Computed values

Formula	Space group	Case	Theory	Remark	Result	experiment
Co4SnP	P-6m2	-	DFT-PBE	-	density of electronic states g(E) within roughly 0.2 eV on either side of the Fermi level 1.021 states/eV per atom; spin polarisation near the Fermi level -13.25 %; maximum local spin moment 0.596 Bohr magnetons	-
NbTaC2	P4/mmm	-	DFT-PBE	-	density of electronic states g(E) within roughly 0.2 eV on either side of the Fermi level 0.338 states/eV per atom; ⟨vF⟩ 8.484 10⁵ m/s	-
CrZn2Te3	Imm2	-	WC	-	density of electronic states g(E) within roughly 0.2 eV on either side of the Fermi level 0.419 states/eV per atom; spin polarisation near the Fermi level 100 %; maximum local spin moment 3.386 Bohr magnetons	-
CaAl2Si2	P-3m1	-	SCAN	-	density of electronic states g(E) within roughly 0.2 eV on either side of the Fermi level 0.093 states/eV per atom	-
LaFeO3	R-3c	spins ferromagnetic	DFT-PBEsol	-	density of electronic states g(E) within roughly 0.2 eV on either side of the Fermi level 0.542 states/eV per atom; spin polarisation near the Fermi level -63.09 %; maximum local spin moment 2.592 Bohr magnetons	LaFeO3 (Pnma): ordered moment 4 μB (for Fe, 290 K, neutron powder diffraction)
LuCoNiO4	R3m	-	AM05	-	density of electronic states g(E) within roughly 0.2 eV on either side of the Fermi level 0.620 states/eV per atom; spin polarisation near the Fermi level -76.52 %; maximum local spin moment 1.457 Bohr magnetons	-
orthorhombic CrB	-	+2% strain along the [010] axis, no transverse cell relaxation	r2SCAN+rVV10	-	density of electronic states g(E) within roughly 0.2 eV on either side of the Fermi level 0.625 states/eV per atom; ⟨vF⟩ 3.512 10⁵ m/s; energy relative to the unstrained structure 6.350 meV per atom; σ (uniaxial, tension positive) 12.13 GPa	-
LiPdGa2	Fm-3m	-	DFT-PBEsol	-	density of electronic states g(E) within roughly 0.2 eV on either side of the Fermi level 0.225 states/eV per atom; ⟨vF⟩ 10.66 10⁵ m/s	-
Pt3TeSe5	P31m	[11-20] axis strained uniaxially by +3%	DFT (LDA)	-	density of electronic states g(E) within roughly 0.2 eV on either side of the Fermi level 0.297 states/eV per atom	-
RhCuAl4	I422	[001] axis strained uniaxially by +1%	DFT-PBE	doubtful: the k-mesh, or the interpolation on it, may be too coarse	density of electronic states g(E) within roughly 0.2 eV on either side of the Fermi level 0.381 states/eV per atom	-
Fe2AsCl	-	freestanding sheet, uniaxial strain εxx = -0.8%, x ∥ shortest lattice vector	DFT-PBEsol	-	density of electronic states g(E) within roughly 0.2 eV on either side of the Fermi level 0.472 states/eV per atom; spin polarisation near the Fermi level 38.61 %; maximum local spin moment 2.340 Bohr magnetons; energy relative to the unstrained structure -0.133 meV per atom; uniaxial stress as force per unit width (positive for tension) 0.145 N/m	-
L12 Fe3Ga	-	-	WC	-	density of electronic states g(E) within roughly 0.2 eV on either side of the Fermi level 0.543 states/eV per atom; ⟨vF⟩ 2.578 10⁵ m/s; spin polarisation near the Fermi level -4.88 %; maximum local spin moment 2.282 Bohr magnetons	Fe3Ga (Fm-3m): ordered moment 2.18 μB (for Fe, 298 K, site D)